Calculated properties

Compound; Symmetry; Functional; Result; expt.
zavaritskite (BiOF); P4/nmm; HSE06; calculated band-gap energy 4.5 eV; band gap = 3.64 eV (optical gap)
Pd2AgGa; I4/mmm; r2SCAN; average volume per atom 15 Å³/atom; -
K2CoO3; Cmcm; r²SCAN+U+rVV10; "crystal density 2.91 g/cm3; energy relative to competing phases 38 meV per atom"; -
CrF2; C2/m; PBE; formation energy -2.1 eV per atom; CrF2 (P21/c): formation enthalpy = -778 kJ/mol (298 K)
RbCu3O2; C2/c; HSE06; calculated Eg (direct) 2.77 eV; -
Cr2NbO6; P42/mnm; r²SCAN+U; "highest magnetic moment on any atom 2.15 μB; μ_0M_s 0.62 T; magnitude of the spin polarization at the Fermi level 100 %; magnetic energy difference ΔE = E_other − EFM (lowest-energy other order) 35 meV per magnetic atom"; -
LaLu2AcTe6; Amm2; r2SCAN; net spin moment 0.0 Bohr magnetons per atom; -
Be4In3Al5S16; P1; r2SCAN; net spin moment 0.0 Bohr magnetons per atom; -
Th2RuC2; I4/mmm; r2SCAN; "shear modulus G 55.3 GPa; Young's modulus 146 GPa"; -
Sr2CoIrO6; Fm-3m; r2SCAN; net spin moment 0.6 Bohr magnetons per atom; -
LiGaH4; Imma; r2SCAN; formation energy -0.1 eV per atom; -
Ca5Mn2AgBi5; C2; r²SCAN+rVV10; formation energy -0.7 eV per atom; -